HSE03 predicts that Hf$_{2}$ZrTiO$_{8}$ (space group P$\bar{4}$2m, no. 111) has a theoretical smallest direct gap of 4.794 eV.
r²SCAN predicts that Re$_{2}$O$_{4}$Cl$_{5}$ (space group P1, no. 1) ((001) plane strained biaxially by +1.5%, remaining dimensions unchanged) has a net magnetic moment of 0.09 μB per atom.
PBE gives NbVMoSi6 (space group P2) a formation energy of -0.49 eV per atom.
PBE+D3 predicts that GeSi$_{3}$C$_{4}$ (space group Amm2, no. 38) (at the lattice parameters of SnSi$_{3}$C$_{4}$) has a theoretical band gap of 1.44 eV.
HSE06@PBE gives alpha-quartz SiO2 (space group P3221) a theoretical smallest direct gap of 7.835 eV. In experiments on SiO2 (P42/mnm), the optical gap is 8.75 eV (single crystal, 290 K, optical absorption threshold).
PBEsol predicts that VFe (space group Pm-3m) has a density of states within about 0.2 eV of the Fermi level of 1.335 states/eV per atom, a mean Fermi velocity of 2.818 10⁵ m/s, a spin polarisation near the Fermi level of 62.36 %, a shear modulus (Hill average) of 61.73 GPa, a Young's modulus (Hill average) of 170.3 GPa and an elastic constant C11 of 296.3 GPa. Measurements on VFe (Pm-3m) find a shear modulus of 65.6 GPa (ultrasonic pulse-echo).
optB86b-vdW gives Mg$_{2}$ZrTiS$_{6}$ (space group R3, no. 146) (uniaxially strained by -3% along [11$\bar{2}$0]) a theoretical band gap of 0.91 eV.
LDA gives γ-MgH2 (space group Pbcn) (started as Pca21) (remark: doubtful: it includes the strain energy of another functional's geometry) an energy relative to the Pbcn structure of 0.010 meV/atom.
LDA gives SnCd$_{4}$S$_{4}$Se (space group I$\bar{4}$m2, no. 119) a density of 4.975 g/cm³, a mean distance to the nearest neighbour of 2.533 Å, a lattice constant a of 4.147 Å, a lattice constant c of 30.11 Å and a mean distance from the Sn site to its 4 nearest neighbours of 2.738 Å.
r²SCAN predicts that trigonal Zn4TeSSe2 (space group P3m1) (+2% (0001) biaxial strain) has a volume of 24.0 Å³ per atom.
GW (G0W0@PBE) predicts that zinc-blende GaAs (at p = 3 GPa) has a theoretical band gap of 1.35 eV. As measured, GaAs (F-43m) at ambient pressure has a band gap of 1.43 eV (bulk).
MACE-MPA-0 (machine-learned potential) gives Sr2ScTaO6 (space group P4/mmm) an elastic constant C44 of 69.90 GPa, a Poisson's ratio (Hill average) of 0.258, a longitudinal speed of sound in a polycrystal of 6.705 km/s, a transverse speed of sound in a polycrystal of 3.830 km/s and an elastic Debye temperature of 529.3 K.